Within PBE+U, YBiMn2O6 [R3] is found to have a lattice parameter a of 5.559 Å and a unit cell dimension c of 14.74 Å. HfWN [P31m] (biaxially strained by +0.8% in the (11-20) plane) was studied in r2SCAN, where its lattice parameter a equals 5.326 Å, its unit cell dimension c equals 5.009 Å, its mass per unit volume equals 15.34 g/cc, its mean nearest-neighbour distance equals 2.134 Å, its minimum distance from N to its nearest neighbors equals 2.069 Å and its maximum first-shell bond length around nitrogen equals 2.239 Å. As measured, BaFe2P2 (I4/mmm) has a = 3.84, c = 12.442 Å. BaFe2P2 [I4/mmm] was studied in PBEsol, where its lattice parameter a equals 3.774 Å, its unit cell dimension c equals 12.07 Å, its mass per unit volume equals 6.007 g/cc and its mean nearest-neighbour distance equals 2.402 Å. Within LDA, FeNiB2 [Amm2] (+1.2% uniaxial deformation along [010]) is found to have a lattice parameter a of 2.985 Å, a b-axis length of 2.840 Å, a unit cell dimension c of 7.164 Å, a mass per unit volume of 7.444 g/cc, a mean nearest-neighbour distance of 1.935 Å and a minimum distance from B to its nearest neighbors of 1.816 Å.